First-principles data

Q: What does r2SCAN meta-GGA give for a tetragonal Cu4Ge4Ta5(101) slab [I4/m, no. 87] (3.4 Å thin film)?
A: The theoretical band gap E_g is 0.00 eV.

Task: estimate the mBEEF result for orthorhombic CaSSe3Sr [Aem2, no. 39].
Answer: theoretical band gap E_g 1.31 eV

Q: What does DFT-LDA give for a tetragonal BiIn2Sb(110) slab [I-42d, no. 122] (7.0 Å thin film) (remark: doubtful: the gap is so narrow that the bands may be crossed or inverted)?
A: The theoretical band gap E_g is 0.05 eV.

Task: estimate the mTASK result for a monoclinic CuH2K(110) slab [C2/m, no. 12] (16.6 Å thin film) (remark: doubtful: the result may have an error that comes from the set-up or the analysis).
Answer: theoretical band gap E_g 2.51 eV

Task: estimate the DFT (PBEsol) result for the (010) surface of ScAgTe2O8 [Cmmm] (3.6 Å film).
Answer: theoretical band gap E_g 0.00 eV

Task: estimate the HISS result for Fe5Al4Si [P4/mmm].
Answer: theoretical band gap E_g 0.00 eV

Q: What does HSE06 hybrid DFT give for a cubic CrNb(110) slab [Pm-3m, no. 221] (4.3 Å thin film)?
A: The theoretical band gap E_g is 0.00 eV.

Task: estimate the HSE06 hybrid DFT result for the (10-10) surface of Eu2PBr [R-3m] (7.3 Å film).
Answer: theoretical band gap E_g 0.00 eV

Q: What does r2SCAN+SOC give for the (100) surface of BaSr8Ca4 [I4/m] (14.8 Å film)?
A: The theoretical band gap E_g is 0.00 eV.

Task: estimate the HSE12 result for tetragonal ordered Hg0.8Zn0.2S [I-4m2, no. 119].
Answer: theoretical band gap E_g 1.12 eV

Task: estimate the r2SCAN meta-GGA result for tetragonal C2La3Si2 [I4/mmm, no. 139].
Answer: theoretical band gap E_g 0.00 eV

Q: What does HSE06 hybrid DFT give for stannite Ag2CdGeSe4?
A: The theoretical band gap E_g is 0.87 eV.

Task: estimate the r2SCAN meta-GGA result for cubic Cr4CuTe8 [F-43m, no. 216].
Answer: theoretical band gap E_g 0.00 eV

Task: estimate the r2SCAN meta-GGA result for an orthorhombic O3SiSr(010) slab [Pna2_1, no. 33] (22.5 Å thin film).
Answer: theoretical band gap E_g 4.51 eV

Q: What does DFT (PBEsol) give for a cubic CrMo(001) slab [Fd-3m, no. 227] (12.0 Å thin film) (remark: doubtful)?
A: The theoretical band gap E_g is 0.00 eV.

Task: estimate the HSE06 hybrid DFT result for an orthorhombic ordered Ge2.5Si1.5C(100) slab [Imm2, no. 44] (7.2 Å thin film).
Answer: theoretical band gap E_g 0.00 eV

Task: estimate the HSE06 hybrid DFT result for a monoclinic Ca3Pd4Sn2(010) slab [C2/m, no. 12] (4.5 Å thin film).
Answer: theoretical band gap E_g 0.00 eV

Task: estimate the HSE06 hybrid DFT result for a monoclinic CuInY4(001) slab [P2_1/m, no. 11] (8.4 Å thin film).
Answer: theoretical band gap E_g 0.00 eV

Task: estimate the HSE06 hybrid DFT result for an orthorhombic O3Pb2(001) slab [Pnma, no. 62] (11.7 Å thin film) (remark: doubtful: the cells may differ in a second way, such as a distortion that only some of them made, so their differences needn't come from the stated change).
Answer: theoretical band gap E_g 2.12 eV

Task: estimate the r2SCANh result for orthorhombic Al2AsInP2 [Imm2, no. 44].
Answer: theoretical band gap E_g 2.13 eV

Q: What does HSE06 hybrid DFT give for AlNbO4 [C2/c]?
A: The theoretical band gap E_g is 4.21 eV.

Experiment gives bulk BaF2 (Fm-3m) a band gap of 10.5 eV.
Q: What does HSE06 hybrid DFT give for the (110) surface plane of frankdicksonite (BaF2) (4.3 Å thin film)?
A: The theoretical band gap E_g is 7.52 eV.

Task: estimate the HSE06 hybrid DFT result for a tetragonal Al2BaTe4(100) slab [P4/nbm, no. 125] (16.9 Å thin film).
Answer: theoretical band gap E_g 2.58 eV

Task: estimate the HSE06 hybrid DFT result for a rhombohedral Mo5Ti2(0001) slab [R-3m, no. 166] (12.7 Å thin film).
Answer: theoretical band gap E_g 0.00 eV